First-principles data

At the DFT-r2SCAN level, the Sc-Ir-Au compound Sc$_{6}$IrAu$_{5}$ (Cmmm) shows a mean atomic volume of 18.9 Å3/atom.
According to DFT-r2SCAN, AcIO$_{8}$Tc$_{2}$ (P$\bar{3}$m1) has a mean atomic volume of 24.0 Å3/atom.
At the r2SCAN+rVV10 level, Bi$_{4}$P$_{6}$Se$_{18}$ (P2$_{1}$/c) shows a mean atomic volume of 26.9 Å3/atom. As measured, Bi4P6Se18 (P-1) has a volume of 26.32 Å³/atom (293 K, diffraction).
According to r2SCAN+U+rVV10, Pb2MnInBr8 (P2/m) has a mean atomic volume of 32.3 Å3/atom.